DFT results

Crystal  Symmetry  System  Method  Ionization potential (IP) [eV]  observed
NbLiO₃  -  slab model of the (0001) surface, t ≈ 9 Å, outermost Li atoms replaced with H  r²SCAN+rVV10  8.24  -
GeSi₂N₄  P2₁/m, #11  (010) surface, thickness t = 4.4 Å  PBE  6.05  -
cubic ZnS  -  (110) surface, thickness t = 3.8 Å  PBEsol  6.07  ionisation energy 7.5 eV ((110) face, photoemission)
HfNCl  Pmmn, #59  two-dimensional structure, number of layers: 2  PBE0@PBE  7.20  -